Computed values

At the r2SCAN+rVV10 level, Cs6H3ClF2 (C2/m) shows a theoretical bandgap of 3.54 eV.

At the HSE level, Ag7TaS6 (Cm) shows a theoretical bandgap of 1.66 eV.

According to HSE, NaRh2GeAs (I4mm) has a theoretical bandgap of 0.00 eV.

At the HSE level, Tl2TiW3O12 (C2) shows a theoretical bandgap of 4.23 eV.

According to HSE, K6(SeO5)(SeO4) (P41212) has a theoretical bandgap of 3.75 eV.

At the HSE level, rock-salt HgTe (Fm-3m) shows a theoretical bandgap of 0.00 eV. As measured, HgTe (F-43m) has a band gap of 0 eV (a semimetal, at an unstated temperature).

At the r2SCAN+rVV10 level, NiSe5 (Cmmm) shows a theoretical bandgap of 0.00 eV.

At the r²SCAN level, ScCoSi (Pnma) shows a theoretical bandgap of 0.00 eV.

According to HSE, KNaAs2O6 (C2/c) has a theoretical bandgap of 4.97 eV.

At the HSE level, HgAl2Te3S (P1) shows a theoretical bandgap of 2.02 eV.

According to HSE, Tb4Si3S12 (P21/c) (remark: 4f levels left out) has a theoretical bandgap of 3.29 eV.

At the HSE level, YZn3As3 (Pnma) shows a theoretical bandgap of 0.56 eV.